Lattice constant a: theory against experiment

BaNiO3 (P63mc): calculated: GGA-PBEsol 5.587 Å | expt.: 5.631 Å (diffraction)
CsCaH3 (Pm-3m): calculated: LDA 4.469 Å; GGA-PBEsol 4.537 Å | expt.: 4.617 Å (powder diffraction)
MnAs2F12 (I-42d): calculated: PBE+U 7.666 Å | expt.: 7.508 Å (293 K)
Sr3NiRhO6 (R-3c): calculated: PBE+U 9.674 Å | expt.: 9.595 Å (powder X-ray diffraction); 9.588 Å (K4CdCl6-derived rhombohedral, ceramic, hexagonal setting, x-ray diffraction)
ZnMn3O7 (R-3): calculated: GGA-PBEsol 7.507 Å; PBE+U 7.696 Å | expt.: 7.55 Å (X-ray diffraction)
EuC6 (P63/mmc): calculated: GGA-PBEsol 4.315 Å | expt.: 4.319 Å (powder X-ray diffraction)
layered LiTiS2 (P-3m1): calculated: LDA 3.349 Å; GGA-PBEsol 3.383 Å | expt.: 3.455 Å
SrCu2O2 (I41/amd): calculated: HSE06 5.499 Å; LDA 5.328 Å; r²SCAN 5.458 Å; r2SCAN+rVV10 5.411 Å; r2SCAN+D4 5.427 Å | expt.: 5.48 Å; 5.469 Å (powder)